Computed values

[r²SCAN] B2 Nb1 Ni2(1 0 3) slab in #139: surface energy = 2.79 J/m²
[r²SCAN] ScSi in Pnma: elongation of the equilibrium shape = 1.07, flatness of the equilibrium shape = 1.13, share of the equilibrium shape on its main form of face = 31 %, mean surface energy of the equilibrium shape = 1.43 J/m², formation energy of a 5 nm particle = -0.656 eV per atom, sphericity of the equilibrium shape = 0.93
[r2SCAN+rVV10] N4 Sc3 Ta1 in #194: formation energy = -2.10 eV per atom
[r2SCAN+rVV10] ordered CdTe0.25Se0.75 in #215: density = 5.66 g/cm³, energy above competing phases = 11 meV/atom, cohesive energy = 2.65 eV/atom
[GGA-PBEsol] HfAu2 in I4/mmm, compare: elements: volume in PBEsol = 17.96 Å³ per atom, formation energy in PBEsol = -0.611 eV per atom, largest moment on an atom in PBEsol = 0.00 μB
[HSE] Ge3 Pb1 S4 in #6: calculated band gap = 1.38 eV
[r²SCAN] TiVCu in P4/nmm: volume = 14.0 Å³ per atom
[HSE06+D3] In12 La1 S36 Y11 in #6: volume = 26.4 Å³ per atom
[r2SCAN+rVV10] Eu1 Sb2 Zn2 in #164: calculated band gap = 0.00 eV [lab value: band gap 0.45 eV (295 K)]
[r²SCAN] Y5W2O12 in C2/m: volume = 13.2 Å³ per atom
[RPBE] B1 Nb1 Pd1(1 0 1) slab in #62, slab: large: adsorption energy of O by RPBE = -1.59 eV
[r²SCAN] Co2 In1 Zr2 in #127: largest atomic moment = 1.40 μB, magnetisation = 0.00 T, size of the spin polarisation at Fermi level = 0.00 %, lead of parallel spins over the best other order = -32 meV per magnetic atom
[GW (G0W0 from r2SCAN)] alpha-NbO2, start: r²SCAN: calculated band gap = 1.25 eV [lab value: band gap 0.88 eV]
[r²SCAN] half-Heusler YPdBi: volume = 24.9 Å³ per atom
[the study of a defect (r2SCAN, against HSE06's band edges)] 10H-SiC in #156, Al interstitial defect: defect's formation energy in mid-gap, under the growth that favours it = 5.46 eV, interstitial's formation energy in mid-gap, from its element = 5.46 eV
[r²SCAN] Ir1 Ti1 Zr1 in #74: elongation of the equilibrium shape = 1.01, flatness of the equilibrium shape = 1.06, share of the equilibrium shape on its main form of face = 31 %, mean surface energy of the equilibrium shape = 2.351 J/m², formation energy of a 5 nm particle = -0.518 eV per atom, sphericity of the equilibrium shape = 0.97